Mg2CdTe3 [Imm2, No. 44], temperature: 600, bands: hse06, carriers: electrons, doping: 19 / strained cells' levels (r2SCAN, without spin-orbit coupling) / electrons' deformation potential 4.0 eV
AlSiCN [P3m1, No. 156] / HSE06 hybrid DFT / calculated band gap 4.4 eV
Sn4TeS3 [Pm, No. 6] / AMSET without the carriers' screening of phonons (r2SCAN's bands fitted to HSE06's, with spin-orbit coupling) / mobility of electrons at 600 K by AMSET 29 cm²/(V s) / peak power factor with electrons at 600 K by AMSET 25.1 μW/(cm K²) / Seebeck coefficient with 10¹⁹ electrons per cm³ at 600 K by AMSET -388 μV/K / peak figure of merit with electrons at 600 K for an assumed lattice 0.69 / mobility of electrons at 600 K by AMSET along the second-best axis 21 cm²/(V s) / rate at which polar phonons scatter electrons in the pure crystal at 600 K 102.5 per ps
HgZn2S3 [Fdd2, No. 43] / r2SCANh / calculated band gap 2.1 eV
SrHo2PdO5 [P4/mbm, No. 127] / HSE06 hybrid DFT (remark: 4f levels left out) / calculated least direct gap 4.17 eV / calculated band gap with spin-orbit coupling 3.99 eV
PmHg2Te [Cmcm, No. 63] / r2SCAN+rVV10, with independent particles / film's extinction coefficient k at 193 nm 1.88 / film's refractive index n at 193 nm 1.17
Pt4Cu3Ge(116) surface [I4/mmm, No. 139] / r2SCAN meta-GGA / surface energy 1.6 J/m²
Cu7Ag [Fm-3m, No. 225] / r2SCAN meta-GGA / phonon-limited resistivity at 300 K along the best direction in r2SCAN, with any correction for spin-orbit coupling 2.19 μΩ cm
Sc8C2N3(100) surface [C2/m, No. 12] / DFT (PBEsol) / work function 4.3 eV
Au2SiO3 [Cmcm], (021) surface / r2SCAN meta-GGA (remark: may be polar) / surface energy 0.5 J/m²
Ti2V2O7 [P-1, No. 2] / r2SCAN meta-GGA / net magnetic moment 0.0 μB per atom
Na3OBr antiperovskite, temperature: 300 / HSE06 hybrid DFT / lattice thermal conductivity along c at 300 K by the Boltzmann equation in HSE06 1.99 W/(m K)
La3AlO [Pm-3m] / r2SCAN+rVV10, with independent particles / film's extinction coefficient k at 193 nm 1.72 / film's refractive index n at 193 nm 0.98
GdS2 [P21/c] / r2SCAN+rVV10 / bulk modulus 87 GPa
CaHf15O31 [P1, No. 1] / r2SCAN meta-GGA / static dielectric constant 17
Fe3Ni4H [I4mm, No. 107] / r2SCAN meta-GGA / bulk modulus 197 GPa
rhombohedral Bi2Te3 [R-3m, No. 166] / perturbation theory (r2SCAN) / electronic permittivity, as AMSET was given it 22.9
Ta3Te2(001) surface [I4/mmm, No. 139] / r2SCAN meta-GGA / surface energy 0.1 J/m²
SrCe2N3(10-14) surface [P6_3/mmc, No. 194] / r2SCAN meta-GGA / surface energy 1.0 J/m²
Ag2CdGeS4 [Pmn21] / r2SCAN+rVV10 / shear modulus 15 GPa / Young's modulus 41 GPa
Ti5Sn3 [P6_3/mcm, No. 193] / r2SCAN+rVV10 / ratio of the second-greatest to the greatest of the three principal plasma energies 0.65 / share of sunlight that a flat surface absorbs 46 % / transmittance of daylight through a film 10 nm thick 30 % / plasmonic quality −ε1/ε2 at 633 nm 0.12 / reflectance at 633 nm 54 % / contrast of the reflectance between polarisations at 633 nm 10 points
Ta5Al3B [P6_3/mcm, No. 193] / r2SCAN meta-GGA / bulk modulus 195 GPa
Sr2SF2(01-12) surface [P-3m1, No. 164] / r2SCAN meta-GGA / surface energy 0.5 J/m²
defect chalcopyrite ZnGa2Se4 [I-4] / r2SCAN meta-GGA / lattice thermal conductivity along a at 300 K by the Boltzmann equation in r2SCAN 7.80 W/(m K) / lattice thermal conductivity along b at 300 K by the Boltzmann equation in r2SCAN 7.80 W/(m K) / lattice thermal conductivity along c at 300 K by the Boltzmann equation in r2SCAN 10.78 W/(m K) / free path beyond which half of the heat is carried at 300 K by the Boltzmann equation in r2SCAN 110.2 nm / mean lattice thermal conductivity with one isotope of each element at 300 K by the Boltzmann equation in r2SCAN 9.07 W/(m K) / share of the heat-carrying phonons' scattering that is by four-phonon collisions at 300 K by the Boltzmann equation in r2SCAN 7.7 %
MgZnS2 [P-4m2] / HSE06 hybrid DFT / formation energy -1.3 eV per atom
chalcopyrite CuGaTe2 [I-42d], temperature: 300 / Boltzmann equation in the hybrid HSE06 / mean lattice thermal conductivity at 300 K by the Boltzmann equation in HSE06 9.93 W/(m K) / lattice thermal conductivity in its worst direction at 300 K by the Boltzmann equation in HSE06 9.77 W/(m K) / ratio of the best direction's lattice thermal conductivity to the worst's at 300 K by the Boltzmann equation in HSE06 1.05 / mean width of the phonons, as a share of their frequency, at 300 K by the Boltzmann equation in HSE06 1.06 % / share of the lattice thermal conductivity that is tunnelling between modes at 300 K by the Boltzmann equation in HSE06 1.24 % [measured: thermal conductivity = 5.5 W/(m K) (polycrystal, 97% dense, 300 K, absolute steady-state method)]
MgZn3O4 [Cm, No. 8] / Boltzmann equation in r2SCAN / share of the lattice thermal conductivity that is tunnelling between modes at 300 K by the Boltzmann equation in r2SCAN 0.63 % / ratio of the best direction's lattice thermal conductivity to the worst's at 300 K by the Boltzmann equation in r2SCAN 1.21 / lattice thermal conductivity in its worst direction at 300 K by the Boltzmann equation in r2SCAN 26.24 W/(m K) / mean width of the phonons, as a share of their frequency, at 300 K by the Boltzmann equation in r2SCAN 0.92 % / mean lattice thermal conductivity in r2SCAN at 300 K 28.22 W/(m K)
Hf6PtC4 [Cmcm, No. 63], temperature: 300, mass of: C, mass: 60.0 / Boltzmann equation in r2SCAN+rVV10, with C's mass set to 60 (remark: without scattering by electrons; metallic, and in good metals electrons carry most of the heat; the lattice part leaves out scattering by electrons, so may be too high) / mean lattice thermal conductivity at 300 K by the Boltzmann equation in r2SCAN, with one element's mass changed 10.98 W/(m K) / lattice thermal conductivity in its best direction at 300 K by the Boltzmann equation in r2SCAN, with one element's mass changed 14.62 W/(m K) / lattice thermal conductivity in its worst direction at 300 K by the Boltzmann equation in r2SCAN, with one element's mass changed 7.28 W/(m K) / ratio of the best direction's lattice thermal conductivity to the worst's at 300 K by the Boltzmann equation in r2SCAN, with one element's mass changed 2.01 / mean lattice thermal conductivity with one isotope of each element at 300 K by the Boltzmann equation in r2SCAN, with one element's mass changed 11.12 W/(m K) / lattice thermal conductivity along a at 300 K by the Boltzmann equation in r2SCAN, with one element's mass changed 14.62 W/(m K)
AlVO3 [R-3], temperature: 300 / HSE06 hybrid DFT / share of the heat-carrying phonons' scattering that is by four-phonon collisions at 300 K by the Boltzmann equation in HSE06 2.7 % / free path beyond which half of the heat is carried at 300 K by the Boltzmann equation in HSE06 50.0 nm
Sr3Ta4O12 [Im-3m] / r2SCAN meta-GGA / shear modulus 109 GPa / Young's modulus 274 GPa
Sc2GeTe4(100) surface [C2/m, No. 12] / r2SCAN meta-GGA / surface energy 0.1 J/m²
MgAl [P4/mmm, No. 123] / r2SCAN with the coupling to phonons / Sommerfeld coefficient γ in r2SCAN, with any correction for spin-orbit coupling 2.50 mJ/(mol K²)